Computed values

PtNiSi [P3m1] was studied in r2SCAN+rVV10, where its density of electronic states g(E) within roughly 0.2 eV on either side of the Fermi level equals 0.377 states/eV per atom.

tantalum nitride [P6₃/mmc] was studied in DFT (LDA), where its density of electronic states g(E) within roughly 0.2 eV on either side of the Fermi level equals 0.262 states/eV per atom and its Fermi velocity averaged over the Fermi surface equals 4.781 10⁵ m/s.

ε-iron was studied in DFT (LDA), where its density of electronic states g(E) within roughly 0.2 eV on either side of the Fermi level equals 1.135 states/eV per atom and its Fermi velocity averaged over the Fermi surface equals 3.951 10⁵ m/s.

Within PBEsol+D3(BJ), the (0001) surface of InCu3O2 [R-3m] (9.7 Å film) is found to have a density of electronic states g(E) within roughly 0.2 eV on either side of the Fermi level of 0.052 states/eV per atom.

Within DFT (PBE), Lu₂PBi(112̄0) surface [R3̄m] (8.0 Å thin film) is found to have a density of electronic states g(E) within roughly 0.2 eV on either side of the Fermi level of 0.289 states/eV per atom.

dinickel silicide(1 1 0) surface [Fm3̄m] (5.6 Å thin film) was studied in DFT (PBE), where its density of electronic states g(E) within roughly 0.2 eV on either side of the Fermi level equals 0.382 states/eV per atom.

Within DFT (r2SCAN), a film, in (010) orientation, of Cu₂Al₃ (≈9-Å-thick layer, film plane {331} in the underlying cubic frame, outermost Al exchanged for Mg) is found to have a density of electronic states g(E) within roughly 0.2 eV on either side of the Fermi level of 0.389 states/eV per atom.

A film, in (110) orientation, of PtCdPb (thickness of about 9 Å, with substitution of the outermost Cd by Hg) was studied in DFT (LDA) (remark: doubtful), where its density of electronic states g(E) within roughly 0.2 eV on either side of the Fermi level equals 0.493 states/eV per atom.

WRh₃(0001) surface [P6₃/mmc] (8.8 Å thin film) was studied in DFT (PBEsol), where its density of electronic states g(E) within roughly 0.2 eV on either side of the Fermi level equals 1.178 states/eV per atom.

palladium(1 1 1) surface [Fm3̄m] (20.5 Å thin film) was studied in DFT (PBEsol), where its density of electronic states g(E) within roughly 0.2 eV on either side of the Fermi level equals 2.280 states/eV per atom.

Within DFT (PBEsol), the (010) surface of NbW [Cmmm] (13.5 Å film) is found to have a density of electronic states g(E) within roughly 0.2 eV on either side of the Fermi level of 0.776 states/eV per atom.

rutile-type chromium dioxide(0 0 1) surface (7.2 Å thin film) was studied in DFT (PBE) (remark: doubtful), where its density of electronic states g(E) within roughly 0.2 eV on either side of the Fermi level equals 0.153 states/eV per atom.

The (010) surface of Ta4VC5 [Immm] (4.4 Å film) was studied in DFT (PBE), where its density of electronic states g(E) within roughly 0.2 eV on either side of the Fermi level equals 0.389 states/eV per atom.

W2MoSi6 [Fmmm] was studied in DFT (PBE), where its density of electronic states g(E) within roughly 0.2 eV on either side of the Fermi level equals 0.083 states/eV per atom, its Hill shear modulus equals 186.9 GPa and its aggregate Young's modulus Y (VRH) equals 434.4 GPa.

Pt₂GeSi [Pmma] was studied in vdW-DF, where its density of electronic states g(E) within roughly 0.2 eV on either side of the Fermi level equals 0.183 states/eV per atom.

Ga₂CO(112̄0) surface [R3m] (4.9 Å thin film) was studied in DFT (PBEsol) (remark: doubtful), where its density of electronic states g(E) within roughly 0.2 eV on either side of the Fermi level equals 0.127 states/eV per atom.

Within DFT (LDA), NiCuAl₃ [P3m1] is found to have a density of electronic states g(E) within roughly 0.2 eV on either side of the Fermi level of 0.197 states/eV per atom.

The (101) surface of L10 MnGa [P4/mmm] (6.5 Å film) was studied in DFT (PBEsol), where its density of electronic states g(E) within roughly 0.2 eV on either side of the Fermi level equals 0.734 states/eV per atom, its spin polarization near the Fermi level equals -32.77 % and its maximum spin magnetic moment on a single atom equals 3.067 Bohr magnetons.

Within r2SCAN+SOC, thorium dodecaboride(0 0 1) surface [Fm3̄m] (7.6 Å thin film) is found to have a density of electronic states g(E) within roughly 0.2 eV on either side of the Fermi level of 0.376 states/eV per atom.

B2 iron rhodium was studied in DFT (LDA), where its density of electronic states g(E) within roughly 0.2 eV on either side of the Fermi level equals 1.227 states/eV per atom, its Fermi velocity averaged over the Fermi surface equals 2.868 10⁵ m/s, its spin polarization near the Fermi level equals -61.17 % and its maximum spin magnetic moment on a single atom equals 3.042 Bohr magnetons. Experimentally, it has an ordered moment of 3.17 μB (CsCl type, for Fe, ferromagnetic state above 320 K, near-equiatomic).

Within PBEsol+D3(BJ), Au₂AgSn(112̄0) surface [P6̄m2] (6.2 Å thin film) is found to have a density of electronic states g(E) within roughly 0.2 eV on either side of the Fermi level of 0.349 states/eV per atom.

CaMnSi [P4/nmm] was studied in DFT (r2SCAN), where its density of electronic states g(E) within roughly 0.2 eV on either side of the Fermi level equals 0.633 states/eV per atom, its spin polarization near the Fermi level equals -45.82 % and its maximum spin magnetic moment on a single atom equals 2.541 Bohr magnetons. Measurements on it find an ordered moment of 3.3 μB (for Mn, roughly, by neutron diffraction).

A (0001) film of Re3Ni (about 9 Å thick, with Pt for the outermost Ni) was studied in PW91, where its density of electronic states g(E) within roughly 0.2 eV on either side of the Fermi level equals 0.623 states/eV per atom.

Within optB88-vdW, the (110) surface of WMo2 [I4/mmm] (4.4 Å film) is found to have a density of electronic states g(E) within roughly 0.2 eV on either side of the Fermi level of 0.963 states/eV per atom.

L12-ordered PtFe₃(1 1 1) surface (6.5 Å thin film) was studied in DFT (LDA), where its density of electronic states g(E) within roughly 0.2 eV on either side of the Fermi level equals 1.410 states/eV per atom, its spin polarization near the Fermi level equals -61.67 % and its maximum spin magnetic moment on a single atom equals 2.790 Bohr magnetons.

Within DFT (LDA), rock-salt hafnium carbide is found to have a density of electronic states g(E) within roughly 0.2 eV on either side of the Fermi level of 0.148 states/eV per atom.

A nanosheet of 3R-niobium diselenide [R3m] (number of layers: 3) was studied in rev-vdW-DF2, where its density of electronic states g(E) within roughly 0.2 eV on either side of the Fermi level equals 0.880 states/eV per atom.

TiSiGe(0 0 1) surface [P2/c] (12.0 Å thin film) was studied in DFT (r2SCAN), where its density of electronic states g(E) within roughly 0.2 eV on either side of the Fermi level equals 0.530 states/eV per atom.

Within DFT (LDA), dicobalt boride(1 0 1) surface [I4/mcm] (4.8 Å thin film) is found to have a density of electronic states g(E) within roughly 0.2 eV on either side of the Fermi level of 1.325 states/eV per atom, a spin polarization near the Fermi level of -69.07 % and a maximum spin magnetic moment on a single atom of 1.108 Bohr magnetons.

Ni₂InBi(1 0 0) surface [Pmn2₁] (4.0 Å thin film) was studied in PW91, where its density of electronic states g(E) within roughly 0.2 eV on either side of the Fermi level equals 0.816 states/eV per atom.

Within DFT (PBE), Ti₄CN(1 0 0) surface [C2/m] (13.4 Å thin film) is found to have a density of electronic states g(E) within roughly 0.2 eV on either side of the Fermi level of 0.696 states/eV per atom.

Within DFT (r2SCAN), TiNbRu₂(1 1 0) surface [Fm3̄m] (4.4 Å thin film) (remark: doubtful) is found to have a density of electronic states g(E) within roughly 0.2 eV on either side of the Fermi level of 0.809 states/eV per atom.